hybrid DFT (HSE06) run on Cs2MoOF5 [I4mm] finished: computed band gap = 3.34 eV
hybrid DFT (HSE06) run on HfZr2Zn3 [P4/mmm] (remark: without LO-TO splitting) finished: top zone-centre optical mode = 198 cm⁻¹
MS0 run on YHfGe [P4/nmm] finished: volume per atom = 22.6 A^3/atom
hybrid DFT (HSE06) run on B2 LaZn finished: volume per atom = 27.1 A^3/atom [measured: volume 26.37 Å³/atom (diffraction)]
DFT (r2SCAN) run on YScAu2Ge2 [P3m1], +1.6% biaxial strain in the (0001) plane, other dimensions held finished: softest optical mode frequency at q = 0 (negative if unstable) = 64.77 cm⁻¹
hybrid DFT (HSE06) run on IrAl5 [Pmmm] finished: volume per atom = 15.0 A^3/atom
DFT (r2SCAN) run on WTiN [C2/m] finished: formation energy per atom = -0.78 eV atom⁻¹
PET-OMat-S (machine-learned potential) run on LaAu2ZnGa [I-4m2] (remark: doubtful: it relaxed to a cell whose proportions differ from the given one's by over 8%; without LO-TO splitting) finished: top zone-centre optical mode = 156 cm⁻¹
DFT-PBEsol run on delafossite YCuO2 [R-3m], +1% uniaxial strain along [11-20] finished: softest optical mode frequency at q = 0 (negative if unstable) = 122.9 cm⁻¹, relative permittivity ε_r (electronic contribution, averaged over directions) = 5.053, directionally averaged long-wavelength refractive index = 2.248
PET-OMAD-S (machine-learned potential) run on TiPdSi [Pnma] finished: VRH shear modulus G = 83.84 GPa, aggregate Young's modulus Y (VRH) = 215.3 GPa, Poisson's ratio (Hill) = 0.284, longitudinal sound velocity v_l (polycrystalline) = 6.310 km s⁻¹, polycrystalline transverse sound velocity = 3.466 km s⁻¹, θ_D from the mean sound velocity = 472.1 K
DFT (r2SCAN) run on Pb2Zn2Se3Te [Pm] finished: crystallographic density D_x = 6.540 g/cc, average nearest-neighbour interatomic distance = 2.590 Å, lattice parameter along the a axis = 7.274 Å, lattice parameter b = 4.204 Å, length of lattice vector c = 7.929 Å, β angle of the conventional unit cell = 107.7 degrees
PET-OMAD-S (machine-learned potential) run on InAl2BN4 [P-42m], +3.6% uniaxial strain along [001], other dimensions held finished: strain energy per atom = 12.31 meV per atom, applied uniaxial stress (σ > 0 for tension) = 10.69 GPa
r2SCAN+SOC run on Mg3Sn2Te5 [C2/m] (remark: doubtful: it includes the strain energy of another functional's geometry) finished: formation energy per atom = -0.66 eV atom⁻¹
r2SCAN+D3(BJ) run on HfSe2IBr [C2] finished: I–neighbour distance averaged over the 2 closest atoms = 2.952 Å, Br–neighbour distance averaged over the 2 closest atoms = 2.782 Å
DFT-PBEsol run on YNiSb [P6_3/mmc] finished: volume per atom = 20.4 A^3/atom [measured: YNiSb (F-43m): volume 20.96 Å³/atom (diffraction)]
PET-OMat-S (machine-learned potential) run on YRu2Ga2C [P4/mmm] finished: softest optical mode frequency at q = 0 (negative if unstable) = 82.18 cm⁻¹
DFT-PBEsol run on LaCuAl2Ga [Fmm2] finished: density of electronic states g(E) within roughly 0.4 eV on either side of the Fermi level = 0.319 states/eV per atom, max. Γ phonon freq. (computed cell) = 322.6 cm⁻¹, energy of mixing ΔE_mix (reference states: LaCuGa3 and LaCuAl3, both in space group I4mm) = -43.69 meV per atom
HSEsol run on BaCa4Cd [P4/mmm] finished: density of electronic states g(E) within roughly 0.2 eV on either side of the Fermi level = 0.926 states/eV per atom, VRH shear modulus G = 9.82 GPa, aggregate Young's modulus Y (VRH) = 24.99 GPa, elastic constant C11 = 30.58 GPa, elastic constant C12 = 9.91 GPa, elastic constant C13 = 14.99 GPa
DFT-PBEsol run on Cu3VSSe3 [R3m] finished: softest optical mode frequency at q = 0 (negative if unstable) = 76.30 cm⁻¹, relative permittivity ε_r (electronic contribution, averaged over directions) = 8.562, directionally averaged long-wavelength refractive index = 2.926
SCAN run on TiMoPtNi [Pmmm], on the lattice of VMoPtNi finished: total magnetic moment per atom = 0.00 μ_B/atom
DFT-PBEsol run on GaAl4P2As3 [I-4m2], +0.75% uniaxial strain along [110] finished: softest optical mode frequency at q = 0 (negative if unstable) = 71.75 cm⁻¹, relative permittivity ε_r (electronic contribution, averaged over directions) = 9.541, directionally averaged long-wavelength refractive index = 3.089
MACE-MPA-0+D3(BJ) (machine-learned potential) run on LiTiNO [Pmmn] (remark: without LO-TO splitting) finished: top zone-centre optical mode = 593 cm⁻¹
DFT-PBEsol run on Ti6Nb4CoPd [I4/mmm], +1.5% biaxial strain in the (110) plane finished: computed band gap = 0.00 eV
DFT-PBEsol run on Ti2Mo [I4/mmm] finished: formation energy per atom = -0.06 eV atom⁻¹
DFT (r2SCAN) run on Rb4Pd2SeS3 [Cm] finished: volume per atom = 27.3 A^3/atom
DFT-PBEsol run on AgZn2AlSe4 [I-42m] finished: elastic constant C13 = 54.19 GPa, elastic constant C33 = 82.12 GPa, elastic constant C44 = 32.02 GPa, Poisson's ratio (Hill) = 0.336, longitudinal sound velocity v_l (polycrystalline) = 4.276 km s⁻¹, polycrystalline transverse sound velocity = 2.127 km s⁻¹
HSE12s run on LiIn3Mn4Sn4 [I4mm] finished: computed band gap = 0.00 eV
BEEF-vdW run on ZrTi2S2Se4 [C2/m] (remark: doubtful: it includes the strain energy of another functional's geometry) finished: formation energy per atom = -1.24 eV atom⁻¹
DFT (r2SCAN) run on Pd2Au [Immm] finished: electrical resistivity at 300 K = 8.1 uOhm cm
optB86b-vdW run on ZnIn2S2Te2 [P1] finished: directionally averaged hole effective mass (harmonic mean) = 0.247 m0
BLYP run on Rb2AsBr5 [I4mm] finished: relative permittivity ε_r (electronic contribution, averaged over directions) = 3.075, directionally averaged long-wavelength refractive index = 1.754, birefringence n_∥ − n_⊥ relative to the optic axis = -0.183
MACE-MPA-0 (machine-learned potential) run on ZnGa2S4 [P-42m] finished: softest optical mode frequency at q = 0 (negative if unstable) = 95.09 cm⁻¹